Simulation summary

PBEsol run on hexagonal close-packed lanthanum metal finished: N(E) within ~0.2 eV of EF = 1.839 states/eV per atom, avg. Fermi velocity vF = 3.768 10⁵ m/s
optB86b-vdW run on InAlP2 (P-4m2), (100) surface, 10.0 Å film finished: calculated energy band gap = 0.97 eV [lab value: Al0.5In0.5P (alloy, F-43m): smallest direct gap 2.69 eV (film, 5 K)]